rhombohedral Hf2Ti2Cr3N7 (R3m) by DFT (PBEsol) => cell length a 3.058 Å, c 49.41 Å
ZrTiNi2Si2 (Amm2) by r2SCAN meta-GGA (remark: doubtful: two programs disagree under PBEsol) => cell length a 3.626 Å, unit-cell edge length b 3.534 Å, c 13.77 Å
tetragonal FePt4Pd4 (I4/mmm) by r2SCAN meta-GGA => cell length a 8.290 Å, c 3.903 Å, crystallographic density D_x 15.62 g cm⁻³, mean nearest-neighbour distance 2.716 Å, average distance from Pt to its 12 nearest neighbors 2.757 Å
NiGa5 (I4/mcm), Co substituting for Ni, 1 in 4 by r2SCAN meta-GGA => cell length a 6.254 Å, c 9.604 Å, mean distance between the dopant and its 10 nearest neighbours 2.532 Å, relative change in mean atomic volume -0.535 %
orthorhombic NbRh (Pmma), cadmium-on-rhodium substitution (Cd_Rh) (site 1 of 2), 1 in every 12 substituted by r2SCAN meta-GGA => cell length a 13.74 Å, unit-cell edge length b 2.844 Å, c 4.863 Å, mean distance between the dopant and its 12 nearest neighbours 2.852 Å, relative change in mean atomic volume 1.246 %
orthorhombic ScNb2B4 (Immm) by r2SCAN meta-GGA => cell length a 3.130 Å, unit-cell edge length b 3.386 Å, c 14.19 Å, crystallographic density D_x 6.051 g cm⁻³, mean nearest-neighbour distance 2.091 Å, minimum atomic pair distance r_min 1.832 Å
Zn (C2/m) by r2SCAN meta-GGA => cell length a 13.44 Å, unit-cell edge length b 7.760 Å, c 9.628 Å
monoclinic Pb4Sn3S5Se2 (Cm), antimony-on-tin substitution (Sb_Sn) (site 1 of 3), 1 in every 9 substituted by DFT (PBEsol) => cell length a 7.194 Å, unit-cell edge length b 4.118 Å, c 24.26 Å, mean distance between the dopant and its 6 nearest neighbours 2.841 Å, relative change in mean atomic volume -0.131 %
monoclinic Mg3Cd2HgTe6 (Cm) by HSE06 hybrid DFT => cell length a 17.03 Å, unit-cell edge length b 4.610 Å, c 10.95 Å, crystallographic density D_x 5.066 g cm⁻³, mean nearest-neighbour distance 2.810 Å, lattice angle β of the conventional cell 105.5 deg
rhombohedral Ta2Nb2TiC5 (R3m) by r2SCAN meta-GGA => cell length a 3.146 Å, c 38.45 Å
D022 TaAl3, Bi substituting for Al (site 1 of 2), 1 out of 27 by r2SCAN meta-GGA => cell length a 3.868 Å, c 8.553 Å, mean distance between the dopant and its 12 nearest neighbours 2.908 Å, relative change in mean atomic volume 2.286 %
rhombohedral Pt2Ni3 (R-3m), cobalt-on-platinum substitution (Co_Pt), 1 in every 14 substituted by DFT (PBEsol) => cell length a 2.637 Å, c 30.99 Å, mean distance between the dopant and its 12 nearest neighbours 2.577 Å, relative change in mean atomic volume -1.142 %
VPt3 (Pm-3m) by r2SCAN meta-GGA => cell length a 3.898 Å [expt.: a = 3.87 Å (diffraction)]
tetragonal Ti2Mo (I4/mmm) by r2SCAN meta-GGA => cell length a 3.216 Å, c 9.539 Å, crystallographic density D_x 6.454 g cm⁻³, mean nearest-neighbour distance 2.693 Å, minimum atomic pair distance r_min 2.693 Å
tetragonal Fe2Co3Pt (P4/mmm) by r2SCAN meta-GGA => cell length a 2.834 Å, c 8.986 Å
tetragonal ZrPt6Ag (P4/mmm), zinc-on-platinum substitution (Zn_Pt) (next to 4 Ag and 8 Pt), with 8.33% zinc by r2SCAN meta-GGA => cell length a 4.013 Å, c 7.892 Å, mean distance between the dopant and its 12 nearest neighbours 2.820 Å, relative change in mean atomic volume -0.376 %